formula; symmetry; system; method; remark; result; measured
FeB (iron monoboride); #63; -; CHGNet 0.3.0 (machine-learned potential); without LO-TO splitting; highest-frequency Γ mode without LO–TO splitting 596 cm-1; -
Y₄SbP₂Se; #10; on the lattice of Y4AsP2Se; DFT-PBEsol; -; density of states N(E) averaged over approximately EF ± 0.2 eV 0.235 states/eV per atom; -
C₂Cl₄S₂; #14; at 6 GPa; r2SCAN+D3(BJ); -; average volume per atom 17 A^3/atom; -
Au2AsPO8; C2; -; DFT-r2SCAN; -; "frequency of the lowest Γ-point optical mode (negative values denote imaginary frequencies) 90.47 cm-1; relative permittivity εr (electronic contribution, averaged over directions) 3.933; static refractive index n(0) averaged over directions 1.983"; -
TlMgAsCl₆; #149; -; PET-OMat-S (machine-learned potential); -; bulk modulus B 18 GPa; -
Ba₂PCl; #166; -; DFT-PBEsol; -; "cell length a 4.598 Å; cell length c 22.40 Å; ρ 4.143 g cm⁻³; mean nearest-neighbour distance 3.197 Å"; a = 4.631, c = 22.71 Å (diffraction), density 4.01 g/cm³ (anti-α-NaFeO2 type)
Ga₅BSb₆; #25; -; DFT-HSE06; -; calculated min. direct gap 0.687 eV; -
Sc6CuP2; P-62m; -; DFT-PBEsol; -; "density of states N(E) averaged over approximately EF ± 0.2 eV 1.370 states/eV per atom; spin polarization around the Fermi energy -3.12 %; G_VRH 48.30 GPa; Hill-averaged Young's modulus 123.0 GPa; C11 158.5 GPa; C12 73.88 GPa"; -
ordered AuGaSe₁.₅Te₀.₅; #5; -; DFT-HSE06; -; mean Au-site bond distance (CN = 4) 2.708 Å; -
KF2; R-3m; -; DFT-HSE06; -; calculated energy band gap 2.7 eV; -
La2Cu2In; Immm; -; HSE12s; -; calculated energy band gap 0.0 eV; -
MnCdS₂; #25; -; DFT-r2SCAN; not the ground state; formation energy from the elements -1.0 eV/atom; -
MoTiRu₂Si₄; #6; -; DFT-PBEsol; -; frequency of the lowest Γ-point optical mode (negative values denote imaginary frequencies) 124.5 cm-1; -
Ga2AlNP2; Imm2; at 4 GPa; DFT-PBEsol; -; average volume per atom 16 A^3/atom; -
ZrSc₃As₂; #115; on the lattice of Sc3ZrSb2; DFT-r2SCAN; -; "mean nearest-neighbour distance 2.949 Å; mean As-site bond distance (CN = 9) 3.018 Å"; -
Mn₃Ge; #194; -; AM05; -; formation energy from the elements -0.1 eV/atom; -
NiRh; #123; -; DFT-r2SCAN; -; "density of states N(E) averaged over approximately EF ± 0.2 eV 1.416 states/eV per atom; mean magnitude of the group velocity on the Fermi surface 3.530 10⁵ m/s"; -
ordered Ga₀.₇₅Al₀.₂₅P₀.₂₅Sb₀.₇₅; #8; -; DFT-HSE06; -; calculated energy band gap 0.7 eV; -
Pt₅Co; #189; -; EAM (force field); -; frequency of the lowest Γ-point optical mode (negative values denote imaginary frequencies) 77.75 cm-1; -
Cd5STe4; I-4; +1.12% shear strain between [001] and [110]; DFT-r2SCAN; -; calculated energy band gap 1.1 eV; -
ordered Hg₀.₂₅Zn₀.₇₅Se₀.₅Te₀.₅; #8; -; DFT-r2SCAN; without LO-TO splitting; highest-frequency Γ mode without LO–TO splitting 209 cm-1; -
Pb3SeO4I2; Amm2; -; DFT-r2SCAN; -; "relative permittivity εr (electronic contribution, averaged over directions) 6.321; static refractive index n(0) averaged over directions 2.514"; -
RhAgW₂; #25; -; DFT-HSE06; without LO-TO splitting; highest-frequency Γ mode without LO–TO splitting 226 cm-1; -
ordered NbW₀.₅Mo₀.₅; #12; -; PET-MAD-S 1.6 (machine-learned potential); -; average volume per atom 17 A^3/atom; -